Computed values

Zr2Al (P-62m) / HSE06 / cell volume per atom: 21 Å3/atom
Ag2ICl (P4/mmm) / LDA / cell volume per atom: 23 Å3/atom
rhombohedral RuAuBi₂O₆ (R3) / r2SCAN (remark: doubtful) / cell volume per atom: 14 Å3/atom
orthorhombic MgCuAl (Imma), P = 5 GPa / EAM (force field) / cell volume per atom: 16 Å3/atom
rhombohedral PbSiC₃ (R3̄m) / r2SCAN+rVV10 / cell volume per atom: 15 Å3/atom
orthorhombic MgCdSeS (Pmm2), under biaxial strain of -0.75% in the (001) plane / PET-OMAD-S (machine-learned potential) / cell volume per atom: 20 Å3/atom
NaCa2AsO (P4/mmm) / MACE-MPA-0+D3(BJ) (machine-learned potential) / cell volume per atom: 19 Å3/atom
cubic ScZn₄Al (F4̄3m) / HSE06 / cell volume per atom: 17 Å3/atom
trigonal Bi₂STeCl₂ (P3m1) / r2SCAN+D3(BJ) / cell volume per atom: 31 Å3/atom
orthorhombic B₅P₂As₂Sb (Imm2) / r2SCAN / cell volume per atom: 14 Å3/atom
trigonal SrZnS₂O₈ (P3̄m1) / r2SCAN / cell volume per atom: 13 Å3/atom
MgPt2Sn (I4/mmm) / PBEsol / cell volume per atom: 17 Å3/atom
2H-vanadium diselenide / rVV10 / cell volume per atom: 21 Å3/atom
trigonal Nb₄Ru₂Mo₃ (P3̄m1) / MACE-MPA-0 (machine-learned potential) / cell volume per atom: 16 Å3/atom
tetragonal WPt₃ (I4/mmm) / EAM (force field) / cell volume per atom: 16 Å3/atom
AlRh (Cmmm) / PET-OMAD-S (machine-learned potential) / cell volume per atom: 13 Å3/atom
orthorhombic NbWMo₄ (Cmmm) / r2SCAN+rVV10+SOC / cell volume per atom: 16 Å3/atom
tetragonal BeZn₃Te₄ (I4̄2m), under biaxial strain of +2% in the (001) plane / WC / cell volume per atom: 27 Å3/atom
monoclinic Sr₂Lu₂Cu₂Se₃S₃ (Cm) / HSE06 / cell volume per atom: 23 Å3/atom
monoclinic Co₂AgAl₂ (Cm) / PBEsol / cell volume per atom: 13 Å3/atom
TaNi2Al (Fm-3m) / PBEsol / cell volume per atom: 13 Å3/atom
rhombohedral Ga₃Al₂N₂As₃ (R3m) / HSE12s / cell volume per atom: 18 Å3/atom
cubic Y₆AlGaN₂ (Fm3̄m) / optB86b-vdW / cell volume per atom: 21 Å3/atom
Li2Ga (Cmcm) / r2SCAN+SOC / cell volume per atom: 15 Å3/atom; vs expt.: volume 15.83 Å³/atom (diffraction)
rhombohedral Hf₂In₂N (R3̄m) / r2SCAN+D3(BJ)-ATM / cell volume per atom: 18 Å3/atom
rhombohedral BiInSb₂S₆ (R3m) / r2SCAN+D3(BJ)-ATM / cell volume per atom: 24 Å3/atom
tetragonal Nb₂PtCu (I4/mmm) / N12 / cell volume per atom: 15 Å3/atom
tetragonal BaSrTi₂N₄ (I4̄) / PBEsol / cell volume per atom: 16 Å3/atom
wulfenite (PbMoO4) (I41/a) / PET-OMAD-S (machine-learned potential) / cell volume per atom: 15 Å3/atom; vs expt.: volume 14.88 Å³/atom (diffraction)
monoclinic In₂AsAlSb₄ (Pm) / PET-MAD-S 1.6 (machine-learned potential) / cell volume per atom: 33 Å3/atom
In5Ni (P4/mmm) / PET-OMat-S (machine-learned potential) / cell volume per atom: 24 Å3/atom
monoclinic Zn₅NiV₄O₁₆ (C2/m) / PBEsol / cell volume per atom: 11 Å3/atom